Computed values

hybrid DFT (HSE06) predicts that SnGe5 (P-1) has a computed minimum vertical gap between the valence and conduction bands of 0.46 eV and a computed band gap including spin-orbit coupling of 0.34 eV. hybrid DFT (HSE06) gives AcPS (Pnma) a computed minimum vertical gap between the valence and conduction bands of 1.27 eV and a computed band gap including spin-orbit coupling of 0.88 eV. hybrid DFT (HSE06) predicts that NaLi5MgTe4 (R3m) has a computed minimum vertical gap between the valence and conduction bands of 2.01 eV. hybrid DFT (HSE06) gives LiAlSnTa2WO12 (P-421m) a computed minimum vertical gap between the valence and conduction bands of 4.34 eV. hybrid DFT (HSE06) predicts that Bi2HgO4 (P21/c) has a computed minimum vertical gap between the valence and conduction bands of 3.16 eV. HSEsol gives Al4Si2C5 (P21/c) a computed minimum vertical gap between the valence and conduction bands of 2.32 eV, a density of 3.12 g/cc and a formation energy ΔEcp relative to the most competing phases of 24 meV atom⁻¹. hybrid DFT (HSE06) predicts that GaAl3Te4 (P3m1) has a computed minimum vertical gap between the valence and conduction bands of 2.05 eV and a computed band gap including spin-orbit coupling of 1.24 eV. hybrid DFT (HSE06) predicts that Ba2CaBeO4 (P21/c) has a computed minimum vertical gap between the valence and conduction bands of 4.56 eV. hybrid DFT (HSE06) predicts that LiCuIn2S4 (I-4) has a computed minimum vertical gap between the valence and conduction bands of 2.03 eV. hybrid DFT (HSE06) predicts that PtGeSbS4Cl3 (P-1) has a computed minimum vertical gap between the valence and conduction bands of 2.37 eV. hybrid DFT (HSE06) gives Ba3Ti2Nb2O12 (Pn-3m) a computed minimum vertical gap between the valence and conduction bands of 3.11 eV, a density of 5.83 g/cc and a formation energy ΔEcp relative to the most competing phases of 67 meV atom⁻¹. hybrid DFT (HSE06) gives RbAlGeO4 (Pna21) a computed minimum vertical gap between the valence and conduction bands of 5.62 eV and a computed band gap including spin-orbit coupling of 5.62 eV. hybrid DFT (HSE06) predicts that ScSiTe3 (P-1) has a computed minimum vertical gap between the valence and conduction bands of 2.12 eV and a computed band gap including spin-orbit coupling of 1.31 eV. hybrid DFT (HSE06) gives LiCaYMg3N4 (Pc) a computed minimum vertical gap between the valence and conduction bands of 3.36 eV and a computed band gap including spin-orbit coupling of 3.35 eV. hybrid DFT (HSE06) predicts that Sr5O2(AsO4)2 (P21) has a computed minimum vertical gap between the valence and conduction bands of 4.27 eV and a density of 4.40 g/cc. hybrid DFT (HSE06) predicts that SiC (carborundum) (Iba2) has a computed minimum vertical gap between the valence and conduction bands of 3.44 eV and a density of 3.09 g/cc. As measured, SiC (cubic, F-43m) has a smallest direct gap of 6.0 eV (300 K). As measured, SiC (phase not stated) has a density of 3.16 g/cm³ (ceramic, 293 K, sintered). hybrid DFT (HSE06) predicts that KNH2 (potassamide) (P21/m) has a computed minimum vertical gap between the valence and conduction bands of 3.58 eV. hybrid DFT (HSE06) predicts that Cs3NaCd4Te6 (F222) has a computed minimum vertical gap between the valence and conduction bands of 2.36 eV. hybrid DFT (HSE06) predicts that CsTbTeI2 (Pnma) (remark: 4f levels left out) has a computed minimum vertical gap between the valence and conduction bands of 2.76 eV. hybrid DFT (HSE06) predicts that Ba6Sr4V6O25 (P1) has a computed minimum vertical gap between the valence and conduction bands of 3.73 eV. hybrid DFT (HSE06) gives LiAgGaAlO4 (Pc) a computed minimum vertical gap between the valence and conduction bands of 3.33 eV and a density of 4.77 g/cc. hybrid DFT (HSE06) gives Zn2AsI (I-42d) a computed minimum vertical gap between the valence and conduction bands of 2.30 eV. hybrid DFT (HSE06) gives BiAsO4 (bismuth orthoarsenate) (P21/m) a computed minimum vertical gap between the valence and conduction bands of 5.03 eV. hybrid DFT (HSE06) predicts that LiSr4CuSe2F6 (P-4m2) has a computed minimum vertical gap between the valence and conduction bands of 3.26 eV and a computed band gap including spin-orbit coupling of 3.18 eV. hybrid DFT (HSE06) predicts that KInSb2 (P42/mnm) has a computed minimum vertical gap between the valence and conduction bands of 1.34 eV and a computed band gap including spin-orbit coupling of 0.84 eV. DFT (r2SCAN) gives VCoAs (Pnma) a computed minimum vertical gap between the valence and conduction bands of 0.37 eV. hybrid DFT (HSE06) predicts that Zn4B6O13 (I-43m) has a computed minimum vertical gap between the valence and conduction bands of 5.62 eV, a density of 4.26 g/cc and a formation energy ΔEcp relative to the most competing phases of -31 meV atom⁻¹. As measured, Zn4B6O13 (I-43m) has a band gap of 5.82 eV (powder, absorption spectroscopy). hybrid DFT (HSE06) gives LaLuO3 (lanthanum lutetium oxide) (Cm) a computed minimum vertical gap between the valence and conduction bands of 4.96 eV. Measurements on LaLuO3 (Pnma) find an optical gap of 5.6 eV (at an unstated temperature, on a single crystal). HSE06+D3 gives As2Te3 (diarsenic tritelluride) (P21/c) a computed minimum vertical gap between the valence and conduction bands of 0.84 eV, a computed band gap including spin-orbit coupling of 0.57 eV, a density of 6.47 g/cc and a formation energy ΔEcp relative to the most competing phases of 35 meV atom⁻¹. In the lab, As2Te3 (P21/c) shows a band gap of 1.0 eV and a density of 6.1 g/cm³. hybrid DFT (HSE06) predicts that In2SeS2 (Cc) has a computed minimum vertical gap between the valence and conduction bands of 1.48 eV. hybrid DFT (HSE06) predicts that SrZn3Te4 (I-42m) has a computed minimum vertical gap between the valence and conduction bands of 1.86 eV. hybrid DFT (HSE06) gives InGa3Sb3As (R3m) a computed minimum vertical gap between the valence and conduction bands of 0.61 eV and a computed band gap including spin-orbit coupling of 0.37 eV.